| Crystal | Symmetry | Case | Functional | Remark | Result | expt. |
|---|---|---|---|---|---|---|
| hexagonal boron nitride | - | pressure: 2 GPa | GW (G0W0@PBE) | - | computed direct band gap 4.862 eV | BN (hexagonal layered, P63/mmc): smallest direct gap 6.36 eV (film, 300 K, photocurrent excitation spectroscopy) |
| rhombohedral CuZnSi<sub>2</sub>O<sub>6</sub> | R3 | - | SevenNet-l3i5 (machine-learned potential) | without LO-TO splitting | highest optical phonon frequency at Γ 719 1/cm | - |
| Li6Hf2Se7 | C2/c | - | DFT (PBE) | - | conduction-band effective mass 1.25 m_0 | - |
| orthorhombic Ni<sub>2</sub>AgCuAl<sub>2</sub> | Amm2 | - | RPBE | - | electronic DOS in a window of about ±0.2 eV centered on the Fermi energy 0.372 states/eV per atom | - |
| hexagonal Au<sub>2</sub>In | P6<sub>3</sub>/mmc | pressure: 5 GPa | DFT (r2SCAN) | - | length of lattice vector a 4.725 angstrom; lattice constant c 5.700 angstrom; density ρ 15.33 g cm⁻³; ⟨d<sub>NN</sub>⟩ 2.769 angstrom; shortest bond length from In to its first coordination sphere 2.728 angstrom; longest In–neighbour distance in the first coordination sphere 3.078 angstrom | - |
| tetragonal MgCu<sub>2</sub>SnS<sub>4</sub> | I-4 | +0.75% strain applied along the [001] axis | DFT (PBEsol) | - | length of lattice vector a 5.413 angstrom; lattice constant c 11.10 angstrom; density ρ 4.067 g cm⁻³; ⟨d<sub>NN</sub>⟩ 2.326 angstrom; shortest bond length from Sn to its first coordination sphere 2.442 angstrom; longest Sn–neighbour distance in the first coordination sphere 2.442 angstrom | - |
| Ti3PtSi4 | Pm | +1.5% biaxial strain in the (001) plane | DFT (PBE) | - | mean atomic volume 15.1 Å³/atom | - |
| tetragonal RuPt<sub>2</sub>Ni | P4/mmm | -1.2% strain applied along the [110] axis | PET-OMAD-S (machine-learned potential) | - | strain energy 2.408 meV per atom; uniaxial stress (tension positive) -4.902 GPa | - |
| orthorhombic ordered Zr<sub>0.125</sub>Hf<sub>0.875</sub>Si | Pmmm | - | PET-OMAD-S (machine-learned potential) | - | ΔH<sub>f</sub> -0.54 eV atom⁻¹ | - |
| orthorhombic PdS<sub>2</sub> (palladium disulfide) | Pbca | - | PBE+D3(BJ) | - | mean atomic volume 18.2 Å³/atom | volume 18.99 Å³/atom (diffraction) |
| rhombohedral AuFe | R-3m | - | DFT-LDA | - | electronic DOS in a window of about ±0.2 eV centered on the Fermi energy 0.909 states/eV per atom; ⟨v<sub>F</sub>⟩ 3.734 10⁵ m/s; DOS spin polarization near E<sub>F</sub> -68.98 %; maximum local spin moment 2.769 μB | AuFe (P4/mmm): ordered moment 2.5 μB (film, for Fe) |
| rhombohedral ordered AlP<sub>0.75</sub>Sb<sub>0.25</sub> | R3m | +2% strain applied along the [0001] axis | DFT (PBE) | doubtful: the gap is so narrow that the bands may be crossed or inverted | computed bandgap energy 0.05 eV | - |
| B2 CuZr | - | biaxially strained by +3% in the (111) plane | revPBE | - | electronic DOS in a window of about ±0.2 eV centered on the Fermi energy 1.214 states/eV per atom; ⟨v<sub>F</sub>⟩ 2.991 10⁵ m/s; DOS spin polarization near E<sub>F</sub> -12.39 %; maximum local spin moment 0.373 μB | - |
| trigonal GaAlNSb | P3m1 | - | DFT (PBE) | - | density ρ 5.232 g cm⁻³; ⟨d<sub>NN</sub>⟩ 2.237 angstrom; length of lattice vector a 3.156 angstrom; lattice constant c 25.65 angstrom; average Sb-site bond length (4 nearest neighbors) 3.072 angstrom | - |
| SnGe3 | P-4m2 | +2% biaxial strain in the (100) plane | GFN1-xTB (tight binding) | - | mean atomic volume 26.6 Å³/atom | - |
| orthorhombic Re<sub>3</sub>B | Cmcm | -0.8% strain applied along the [100] axis | DFT (PBEsol) | - | electronic DOS in a window of about ±0.2 eV centered on the Fermi energy 0.554 states/eV per atom | - |
| cubic Sb<sub>2</sub>Cr<sub>2</sub>O<sub>7</sub> | Fd-3m | - | PBE+U | - | mean atomic volume 12.3 Å³/atom | - |
| trigonal LuCuAsI | P3m1 | - | PET-OMat-S+D3(BJ) (machine-learned potential) | - | elastic modulus C<sub>11</sub> 55.25 GPa; elastic modulus C<sub>12</sub> 52.36 GPa; elastic modulus C<sub>13</sub> 30.36 GPa; elastic modulus C<sub>33</sub> 57.54 GPa; elastic modulus C<sub>44</sub> -36.82 GPa | - |
| Al4P3As | I-42m | - | MACE-MPA-0 (machine-learned potential) | - | K<sub>0</sub> 95 GPa | - |
| tetragonal SrMnIn<sub>2</sub> | I4/mmm | - | DFT (PBE) | not the ground state | mean atomic volume 27.7 Å³/atom | - |
| trigonal ordered GaSe<sub>0.75</sub>S<sub>0.25</sub> | P3m1 | biaxially strained by +1% in the (0001) plane | r2SCAN+D3(BJ) | - | computed direct band gap 1.123 eV | - |
| cubic RuTiAl<sub>2</sub> | Fm-3m | - | DFT (PBEsol) | - | computed bandgap energy 0.00 eV | - |
| tetragonal Cs<sub>2</sub>FCl | P4/mbm | - | DFT (PBEsol) | - | min. optical phonon freq. at Γ (imag. as negative) -25.55 1/cm | - |
| La3ScGe3 | P-6m2 | at 3 GPa | DFT-LDA | - | length of lattice vector a 4.557 angstrom; lattice constant c 9.995 angstrom; density ρ 6.278 g cm⁻³; ⟨d<sub>NN</sub>⟩ 2.887 angstrom; shortest bond length from La to its first coordination sphere 2.963 angstrom; longest La–neighbour distance in the first coordination sphere 3.307 angstrom | - |